First-principles data

SnGe in F-43m by r²SCAN → computed band gap including spin-orbit coupling 0.00 eV
ZnIrNiHf in I-4m2 by r²SCAN → computed band gap including spin-orbit coupling 0.00 eV
PtCoSbO6 in P-31c by r²SCAN+U → computed band gap including spin-orbit coupling 0.00 eV
ZnIrBa2N in P4/mmm by r²SCAN+rVV10 → computed band gap including spin-orbit coupling 0.00 eV
Al2PdNi3Hf2 in P-4m2 by r²SCAN → computed band gap including spin-orbit coupling 0.00 eV
Ga2Au8Y in C2/m by r²SCAN → computed band gap including spin-orbit coupling 0.00 eV
mitrofanovite Pt3Te4 in R-3m by HSE06 → computed band gap including spin-orbit coupling 0.00 eV [experiment: band gap = 0 eV (trigonal layered mitrofanovite, metallic, no gap)]
Ir2TaGe2 in Pnnm by r²SCAN → computed band gap including spin-orbit coupling 0.00 eV
AuZn6Ga in P-1 by r²SCAN → computed band gap including spin-orbit coupling 0.00 eV
Ga8Au3Tb3 in Immm by r²SCAN (remark: 4f levels left out) → computed band gap including spin-orbit coupling 0.00 eV
Sc6As3P2Te in C2/m by r²SCAN → computed band gap including spin-orbit coupling 0.00 eV
Pu6UO12 in R-3 by r²SCAN → computed band gap including spin-orbit coupling 0.00 eV